DFT results

Q: What does r2SCAN give for Ge₂NbSi₂W (space group C2/m) (under 2.5 GPa)?
A: The atomic volume is 15 Å^3/atom.

Task: estimate the r2SCAN result for Ba₂O₇PbSn₂ (space group I4/mmm) (under 10 GPa).
Answer: atomic volume 14 Å^3/atom

Q: What does HSE06+D3 give for C₄H₂N₄S₄ (space group C2/c) (under 1.5 GPa)?
A: The atomic volume is 13 Å^3/atom.
As measured, C4H2N4S4 (C2/c) at ambient pressure has a volume of 15.05 Å³/atom (291 K, diffraction).

Task: estimate the MACE-MPA-0 (machine-learned potential) result for Ga₄V₅ (space group I4/mmm) ((001)-plane biaxial strain: +2.25%).
Answer: atomic volume 14 Å^3/atom

Q: What does r²SCAN+rVV10 give for F₂OP₂Sr₂Ti₂ (space group I4/mmm)?
A: The atomic volume is 17 Å^3/atom.

Task: estimate the r2SCAN result for BiNbTi₂Zr₄ (space group Amm2).
Answer: atomic volume 21 Å^3/atom

Q: What does HSE06 give for Al₅Cu₃NiRh (space group P4mm) ((100)-plane biaxial strain: +1%)?
A: The atomic volume is 13 Å^3/atom.

Q: What does r2SCAN give for H₆InLiRb₂ (space group Fm3̄m)?
A: The atomic volume is 14 Å^3/atom.